Simulation summary

| Formula | Space group | Theory | Volume per atom [A^3/atom] | lab value |
|---|---|---|---|---|
| delafossite-type CuTaN₂ | - | DFT-HSE06 | 12.4 | volume 12.38 Å³/atom (293 K, diffraction) |
| RbCuF₄ | P4/mbm | DFT-r2SCAN | 14.4 | - |
| Li₃Mn₂SnAs | P4/nmm | DFT-r2SCAN | 17.8 | - |
| FePd₂ | P3̄m1 | DFT-r2SCAN | 14.2 | - |
| beta-CdUO₄ | - | DFT-r2SCAN | 14.2 | volume 14.09 Å³/atom (diffraction) |
| MnVO4 | I41md | DFT-r2SCAN | 9.5 | - |
| TiNbSi | Pnma | DFT-r2SCAN | 15.8 | - |
| 1T-CoTe₂ | - | r2SCAN+rVV10 | 22.5 | CoTe2 (Pnnm): volume 21.60 Å³/atom (diffraction) |